LaYAlGaO6 (R3, no. 146), neutral point defect Ga(La), relative to the pure elements, supercell of 40 atoms / PET-OMat-S (machine-learned potential) / formation enthalpy: 5.99 eV
LaGa2(10-11) surface (P6/mmm, no. 191), 5.7 Å thick film / PBE / surface energy σ: 0.83 J m⁻²
TiTaAl4 (Amm2, no. 38), point defect Fe(Al) (site 3 of 4), on 1 of 24 sublattice sites / r2SCAN / average DOS within approximately ±0.4 eV of the Fermi level: 0.388 states/eV per atom / electron spin polarization in an energy window around E_F: -3.70 % / net spin magnetic moment per cell: 2.098 Bohr magnetons / maximum local spin moment: 2.589 Bohr magnetons
CdZnMoWO8 (P2, no. 3) / LDA / electron effective mass m*: 1.84 m0
LaRhGe3 (I4mm, no. 107), point defect Sn(Ge) (4-fold site), on 1 of 15 sublattice sites / r2SCAN / lattice constant a: 4.458 Å / lattice parameter c: 10.15 Å / average distance from the dopant site to its 4 nearest neighbors: 2.696 Å / volume change per atom: 1.732 %
rock salt rubidium bromide / HSE06 / computed direct band gap: 5.494 eV [expt.: band gap 7.2 eV]
cotunnite-type calcium hydride(100) surface (Pnma, no. 62), 8.9 Å thick film / r2SCAN+D4 / surface energy σ: 0.69 J m⁻²
GeSi5C6 (P3m1) / PBEsol0 / computed largest energy gap near the Fermi level: 3.333 eV / computed occupied-unoccupied gap: 3.333 eV